crystal	symmetry	system	method	remark	result	experimental value
Fe5Ga7 intermetallic	I4mm, no. 107	-	r2SCAN meta-GGA	-	mass per unit volume 6.946 g/cm^3; average nearest-neighbour interatomic distance 2.445 Å; lattice parameter a 7.895 Å; unit-cell edge length c 5.885 Å; average Ga-site bond length (first coordination sphere) 2.632 Å	-
Ga4Al4AsPSb6	Cm, no. 8	pressurized to 6 GPa	r2SCAN meta-GGA	-	electronic DOS in a window of about ±0.4 eV centered on the Fermi energy 0.037 states/eV per atom	-
ferroelectric LiTaO3	R3c	-	DFT (PBEsol)	-	V/N 10.5 Å³/atom	volume 10.57 Å³/atom (293 K, diffraction)
ruthenium nickel germanide Ru4NiGe5	C2/m, no. 12	-	N12	-	V/N 13.4 Å³/atom	-
Hg5STe4	Imm2, no. 44	-	PET-OMat-S+D3(BJ) (machine-learned potential)	-	B0 40 GPa	-
LaAu2SbAs	P4/nmm, no. 129	using the LaPd2SbAs cell parameters	DFT (PBEsol)	doubtful	electronic DOS in a window of about ±0.2 eV centered on the Fermi energy 0.251 states/eV per atom	-
ScPtNiGa intermetallic	P63mc, no. 186	-	vdW-DF3-opt2	-	electronic DOS in a window of about ±0.2 eV centered on the Fermi energy 0.648 states/eV per atom	-
monoclinic Cu2SiS3	-	sheared by +1.8% between the [100] and [010] axes	r2SCAN meta-GGA	-	electron effective mass m* 0.27 m0	-
HfTiSb	P-62m	-	r2SCAN meta-GGA	-	electronic DOS in a window of about ±0.2 eV centered on the Fermi energy 1.157 states/eV per atom	-
CoInSn	P4mm	at 4 GPa	r2SCAN meta-GGA	-	total magnetic moment per atom 0.27 μ_B/atom	-
calcium tungsten tin oxide Ca4WSnO8	P4/mmm, no. 123	-	DFT (PBEsol)	-	power reflection coefficient at 589 nm 10.53 %; real refractive index (589 nm) 1.902; imaginary part of the refractive index at 589 nm 0.285; real refractive index (193 nm) 2.218; imaginary part of the refractive index at 193 nm 0.974	-
YAu2Al2	I4/mmm	-	r2SCAN meta-GGA	-	V/N 19.7 Å³/atom	-
Ta3WS6	R3	-	DFT (PBEsol)	-	V/N 17.1 Å³/atom	-
magnesium gallium telluride MgGa2Te4	Fmm2, no. 42	-	revTPSS	-	V/N 32.0 Å³/atom	-
CuCN	P6mm, no. 183	biaxially strained by -1.2% in the (11-20) plane	DFT (PBEsol)	-	V/N 14.6 Å³/atom	-
Cs6BiSbS6	R3m, no. 160	-	r2SCAN meta-GGA	-	E_onset (α = 10 μm⁻¹) 3.182 eV; power reflection coefficient at 589 nm 14.59 %; real refractive index (589 nm) 2.236; imaginary part of the refractive index at 589 nm 0.000; real refractive index (193 nm) 1.686; imaginary part of the refractive index at 193 nm 1.151	-
zirconium silicide Zr2Si	I4/mcm, no. 140	uniaxial strain ε = +1.2% along [110]	HSE06 hybrid DFT	-	calculated band-gap energy 0.00 eV	unstrained Zr2Si (tetragonal, I4/mcm): band gap 0 eV (metallic, no gap)
Fe3Ir4Si	I4/mmm	-	r2SCAN meta-GGA	not the ground state; doubtful: it relaxed to a cell whose proportions differ from the given one's by over 8%	total magnetic moment per atom 1.54 μ_B/atom	-
strontium copper zirconium selenide Sr2Cu2ZrSe5	C2/m, no. 12	+3% [010] uniaxial strain, lateral dimensions fixed	DFT (PBEsol)	-	energy difference ΔE with respect to the unstrained lattice 6.912 meV per atom; uniaxial tensile stress (negative in compression) 3.297 GPa	-
Mg2Hg3Te5	I-4m2	-0.8% biaxial strain in the (001) plane	DFT (PBEsol)	-	energy difference ΔE with respect to the unstrained lattice 0.526 meV per atom; mean biaxial stress (tension positive) -0.308 GPa	-
hafnium titanium nitride Hf3TiN2	Amm2, no. 38	biaxially strained by -0.5% in the (001) plane	OFR2	-	electronic DOS in a window of about ±0.2 eV centered on the Fermi energy 0.433 states/eV per atom	-
LaIrSbO6	P312, no. 149	-	r2SCAN meta-GGA	-	electronic DOS in a window of about ±0.2 eV centered on the Fermi energy 0.460 states/eV per atom; DOS spin polarization near EF -98.39 %; max. atomic spin moment ms 0.654 μB	-
Al4B2N4AsP	Cm, no. 8	using the Ga4B2N4AsP cell parameters	HSE06 hybrid DFT	-	calculated minimum direct energy gap 2.028 eV; hole effective mass (harmonic mean over directions) 0.413 m0	-
Li8SnGeO8	Amm2, no. 38	-	HSE06 hybrid DFT	-	calculated band-gap energy 5.12 eV	-
hafnium platinum oxide HfPtO4	Cmmm, no. 65	initial space group Cmmm	HSE06+D3	-	mass per unit volume 10.51 g/cm^3; average nearest-neighbour interatomic distance 2.004 Å; lattice parameter a 6.563 Å; lattice parameter b 6.639 Å; unit-cell edge length c 3.175 Å; shortest interatomic distance involving Pt 1.986 Å	-
yttrium ruthenium thallium germanide Y3RuTl3Ge2	P-62m, no. 189	-	DFT (PBEsol)	-	electronic DOS in a window of about ±0.2 eV centered on the Fermi energy 0.383 states/eV per atom; shear modulus (VRH average) 45.24 GPa; isotropic Young's modulus in the Voigt–Reuss–Hill (VRH) scheme 115.5 GPa; elastic constant C11 139.2 GPa; elastic constant C12 55.42 GPa; elastic constant C13 64.36 GPa	-
zirconium titanium oxide ZrTiO4	P-421m, no. 113	uniaxial strain ε = +1% along [001]	r2SCAN+rVV10	-	V/N 11.6 Å³/atom	-
Ag3Cd intermetallic	Pm-3m, no. 221	using the Ag3In cell parameters	PET-OMAD-S (machine-learned potential)	-	shear modulus (VRH average) 31.20 GPa; isotropic Young's modulus in the Voigt–Reuss–Hill (VRH) scheme 83.56 GPa; elastic constant C11 116.2 GPa; elastic constant C12 71.69 GPa; elastic constant C44 39.13 GPa; Poisson's ratio (Voigt–Reuss–Hill average) 0.339	-
Ca2PdGa3	Fmmm	-	DFT (PBEsol)	-	electronic DOS in a window of about ±0.4 eV centered on the Fermi energy 0.481 states/eV per atom	-
PbGe2Se2Te	P3m1, no. 156	-	MACE-MPA-0 (machine-learned potential)	without LO-TO splitting	highest Γ-point phonon frequency 180 cm⁻¹	-
CaMgC2N4	R-3m, no. 166	-	mBEEF	-	hole effective mass (harmonic mean over directions) 1.205 m0	-
scandium indium gallium selenide ScInGa2Se6	Imm2, no. 44	-	HSE06 hybrid DFT	doubtful: the gap is so narrow that the bands may be inverted	electron effective mass m* 0.09 m0	-